DFT results

Compound & Space group & Method & Remark & Result & expt. \\
\hline
Li17 O36 Rh1 Ta18 & P-3m1 & DFT-HSE06 & - & calculated band gap 2.56 eV & - \\
Cd2 O3 Zn1 & Cmc2$_1$ & DFT-HSE06 & - & E$_f$ -1.19 eV/atom & - \\
Cu1 Rb1 Se3 Zr1 & Cmcm & r2SCAN+rVV10 & - & calculated band gap 0.49 eV & band gap = 0.95 eV (diffuse reflectance) \\
Al2 B4 Cr3 & Immm & DFT-r2SCAN & - & ρ 5.01 g cm⁻³; formation energy ΔE$_{cp}$ relative to the most competing phases 13 meV per atom; cohesive energy per atom 5.04 eV/atom; total density of states (TDOS) at E$_F$ 0.18 per eV per atom & - \\
ZnBeTe2 & I-42d & r2SCAN+rVV10 & - & ρ 5.43 g cm⁻³; formation energy ΔE$_{cp}$ relative to the most competing phases 5 meV per atom; cohesive energy per atom 3.12 eV/atom & - \\
Ni3 Si1 Zr2 (10-12) surface & P6$_3$/mmc & DFT-r2SCAN & - & adsorption energy of intact H$_2$O (r²SCAN) -1.13 eV & - \\
Be3 Ga2 Nb3 (001) surface & Cmcm & DFT-r2SCAN & on (001), next to Be and Nb & r2SCAN dissociative adsorption energy of H$_2$O (adjacent fragments) -2.59 eV & - \\
Ca1 Ga4 O7 & C2/c & r2SCAN+rVV10, averaged at 300 K & - & ⟨m$_h$*⟩ 2.87 m_e & - \\